Calculated properties

When GaAlN2 in Pm is calculated with PW91 (remark: doubtful: it includes the strain energy of another functional's geometry), the formation energy from the elements is -0.78 eV/atom.

We ran DFT (PBEsol) on YVO<sub>3</sub> in P6<sub>3</sub>/mmc and found that its formation energy from the elements is -2.95 eV/atom.

When SrPd<sub>2</sub>Ge<sub>2</sub> in I4/mmm is calculated with DFT-LDA, the formation energy from the elements is -0.77 eV/atom.

When Mn<sub>6</sub>IrNi in P-6m2 is calculated with MACE-MPA-0 (machine-learned potential), the formation energy from the elements is -0.11 eV/atom.

When Al<sub>2</sub>B<sub>4</sub>N<sub>5</sub>P in Cm is calculated with rev-vdW-DF2, the formation energy from the elements is -0.72 eV/atom.

When B2 MgAg in Pm-3m is calculated with r2SCAN meta-GGA, the formation energy from the elements is -0.22 eV/atom. Experimentally, it has a formation enthalpy of -36.9 kJ/mol (at 273 K, by solution calorimetry).

When In<sub>4</sub>GaAs<sub>5</sub> in R3m is calculated with PET-MAD-S 1.6 (machine-learned potential), the formation energy from the elements is -0.38 eV/atom.

We ran DFT (PBE) on Rb3NbO8 in I-42m and found that its formation energy from the elements is -1.41 eV/atom.

When orthorhombic perovskite BaTiO<sub>3</sub> is calculated with PW91, the formation energy from the elements is -3.21 eV/atom. When BaTiO3 (P4mm) is measured, the formation enthalpy is -1660 kJ/mol, or -3.441 eV/atom (298 K, Barin's thermochemical tables).

When InSbSeTe<sub>2</sub> in Imm2 is calculated with SCAN (remark: doubtful: it includes the strain energy of another functional's geometry), the formation energy from the elements is -0.15 eV/atom.

When LaCoCuSi2 in I-4m2 is calculated with DFT (PBEsol), the formation energy from the elements is -0.64 eV/atom.

When Cs<sub>3</sub>BiCl<sub>6</sub> in Fm-3m is calculated with DFT (PBE), the formation energy from the elements is -1.64 eV/atom.

We ran r²SCAN+D3(BJ) on InGaSeTe in R3m and found that its formation energy from the elements is -0.48 eV/atom.

We ran PBE+D3(BJ) on BiI in F-43m and found that its formation energy from the elements is 0.43 eV/atom. In experiments on BiI (C2/m), the formation enthalpy is -13.33 kcal/mol (298 K).

We ran WC on TiVMoC<sub>2</sub> in R3m (remark: doubtful: it includes the strain energy of another functional's geometry) and found that its formation energy from the elements is -0.55 eV/atom.

When K<sub>4</sub>Mn<sub>3</sub>ZnF<sub>12</sub> in Im-3m is calculated with PBE+U, the formation energy from the elements is -2.98 eV/atom.

We ran DFT (PBE) on Ba<sub>3</sub>Hf<sub>2</sub>ZrO<sub>9</sub> in P-3m1 (remark: doubtful: it includes the strain energy of another functional's geometry) and found that its formation energy from the elements is -3.34 eV/atom.

When KAgBr<sub>3</sub> in R3c is calculated with DFT (PBE), the formation energy from the elements is -0.95 eV/atom.

We ran r2SCAN meta-GGA on GeBi<sub>2</sub>Se<sub>2</sub>Te<sub>2</sub> in Imm2 and found that its formation energy from the elements is -0.15 eV/atom.

When Li<sub>4</sub>CoTl in Fmmm is calculated with DFT (PBE), the formation energy from the elements is 0.01 eV/atom.

We ran DFT (PBE) on W<sub>3</sub>P in I-42m (remark: doubtful: it includes the strain energy of another functional's geometry) and found that its formation energy from the elements is -0.12 eV/atom.

When Fe2Co4SbSi in R-3m is calculated with DFT (PBE), the formation energy from the elements is -0.15 eV/atom.

We ran MACE-MPA-0+D3(BJ) (machine-learned potential) on β-KBiS<sub>2</sub> and found that its formation energy from the elements is -0.95 eV/atom.

We ran DFT-LDA on GeSi<sub>5</sub> in P3m1 and found that its formation energy from the elements is 0.01 eV/atom.

When AgTaNbMo3 in Cmm2 is calculated with revPBE (remark: doubtful: it includes the strain energy of another functional's geometry), the formation energy from the elements is 0.17 eV/atom.

We ran PET-MAD-S 1.6 (machine-learned potential) on Ga<sub>4</sub>AlP<sub>5</sub> in R3m and found that its formation energy from the elements is -0.57 eV/atom.

When rhombohedral BiAlO<sub>3</sub> in R3c is calculated with MS2 (remark: doubtful: it includes the strain energy of another functional's geometry), the formation energy from the elements is -2.28 eV/atom.

We ran DFT (PBEsol) on TiVC2 in Pmmm and found that its formation energy from the elements is 0.03 eV/atom.

When TlAg<sub>2</sub>PS<sub>4</sub> in I-42m is calculated with LAK (remark: doubtful: it includes the strain energy of another functional's geometry), the formation energy from the elements is -0.43 eV/atom.

We ran r2SCAN meta-GGA on Rb<sub>4</sub>CdAsP in R3m and found that its formation energy from the elements is -0.49 eV/atom.

When Nb2B in P-3m1 is calculated with DFT (PBE) (remark: doubtful: it includes the strain energy of another functional's geometry), the formation energy from the elements is -0.31 eV/atom.

We ran revTPSS on Cs<sub>2</sub>Tl<sub>2</sub>Br<sub>3</sub>Cl<sub>3</sub> in Fmm2 and found that its formation energy from the elements is -1.28 eV/atom.